Calculated properties

Q: What does OFR2 give for CaLiBi (space group P4/nmm)?
A: The calculated smallest direct gap is 0.992 eV.

Q: What does HSE give for ordered Zr$_{0.5}$Ti$_{1.5}$Ni$_2$InSb (space group C2, No. 5)?
A: The calculated smallest direct gap is 0.575 eV and the hole mass (harmonic mean over directions) is 0.740 m_e.

Q: What does GGA-PBEsol give for Hg$_2$Zn$_4$S$_3$Se$_3$ (space group P3m1, No. 156)?
A: The calculated smallest direct gap is 0.465 eV.

Q: What does HSE06+D3(BJ) give for SnS$_2$ (tin(IV) sulfide) (space group P4$_2$/nmc, No. 137)?
A: The calculated smallest direct gap is 2.172 eV.
When SnS2 (P-3m1) is measured, the smallest direct gap is 2.88 eV (optical measurement).

Task: estimate the HSE result for FrAg$_2$CuTe$_2$ (space group C2/m, No. 12) (lattice fixed to that of FrAg$_2$CuSe$_2$).
Answer: calculated smallest direct gap 2.789 eV, shear modulus (Hill average) 7.47 GPa, Young's modulus (Hill average) 19.59 GPa, Poisson's ratio (Hill average) 0.311, longitudinal speed of sound in a polycrystal 2.144 km/s and transverse speed of sound in a polycrystal 1.123 km/s

Q: What does HISS give for C$_3$H$_5$N$_3$O$_8$ (space group Cmc2$_1$, No. 36)?
A: The calculated smallest direct gap is 6.350 eV.

Task: estimate the HSEsol result for Sn$_2$CdBr$_6$ (space group P-31m, No. 162).
Answer: calculated smallest direct gap 2.890 eV

Task: estimate the HSE result for ordered Mg$_{0.5}$Zn$_{0.5}$Sc$_2$Se$_4$ (space group F-43m, No. 216) (+1% isotropic strain within the (001) plane).
Answer: calculated smallest direct gap 1.456 eV

Task: estimate the Hartree-Fock result for BaSiO$_3$ (barium metasilicate) (space group Pm-3m, No. 221) (lattice fixed to that of SrSiO$_3$).
Answer: calculated smallest direct gap 13.55 eV

Q: What does LDA give for Tl$_2$HgSnS$_4$ (space group C2, No. 5) (lattice fixed to that of Cs$_2$HgSnS$_4$)?
A: The calculated smallest direct gap is 1.746 eV.

Q: What does HSE give for B$_4$BiAsSb$_2$ (space group Amm2, No. 38) (+0.8% isotropic strain within the (001) plane)?
A: The calculated smallest direct gap is 1.022 eV, the median energy of the optical transitions is 5.500 eV, the energy relative to the unstrained cell is 1.579 meV/atom and the mean in-plane stress, positive in tension is 1.827 GPa.

Q: What does HISS give for SbCl$_5$ (antimony pentachloride) (space group P2$_1$/c, No. 14) (at 3 gigapascals)?
A: The calculated smallest direct gap is 3.546 eV and the hole mass (harmonic mean over directions) is 2.058 m_e.

Task: estimate the M06-SX result for CuHgScTe3 (space group Cm).
Answer: calculated smallest direct gap 1.873 eV

Q: What does LDA give for CdS (cadmium(II) sulfide) (space group R3m, No. 160)?
A: The calculated smallest direct gap is 0.831 eV.
In experiments on CdS (P63mc), the band gap is 2.5 eV (298 K).

Q: What does r²SCANh give for TiO2 (space group P63/mmc)?
A: The calculated smallest direct gap is 4.635 eV.
When TiO2 (anatase, I41/amd) is measured, the smallest direct gap is 3.5 eV.

Q: What does N12-SX give for Ag4SiGeS6 (space group Cm) (at 8 GPa)?
A: The calculated smallest direct gap is 1.815 eV.

Q: What does mTASK give for K2SiAsP (space group Ima2)?
A: The calculated smallest direct gap is 3.179 eV.

Task: estimate the r²SCAN+D3(BJ) result for Ta2Te9 (space group C2/c).
Answer: calculated smallest direct gap 0.419 eV

Task: estimate the HSE06+D3 result for C7H4BrNSe (space group P21).
Answer: calculated smallest direct gap 3.205 eV and hole mass (harmonic mean over directions) 5.341 m_e

Task: estimate the r²SCAN+D3(BJ) result for C$_8$H$_{12}$S$_4$ (space group P-1, No. 2) (at 1.5 gigapascals).
Answer: calculated smallest direct gap 1.583 eV

Task: estimate the HSE result for Ag$_2$CdSiSTe$_3$ (space group Cm, No. 8).
Answer: calculated smallest direct gap 1.208 eV

Q: What does sX-LDA give for BaCaAl$_2$O$_5$ (space group Cm, No. 8) (lattice fixed to that of SrCaAl$_2$O$_5$)?
A: The calculated smallest direct gap is 3.984 eV and the median energy of the optical transitions is 11.11 eV.

Task: estimate the HSE result for LaAlAs$_2$O$_6$ (space group R-3, No. 148).
Answer: calculated smallest direct gap 4.419 eV and hole mass (harmonic mean over directions) 1.844 m_e

Task: estimate the HSE06@PBE result for Rb$_3$SbBr$_6$ (space group Fm-3m, No. 225) (at 6 gigapascals).
Answer: calculated smallest direct gap 3.383 eV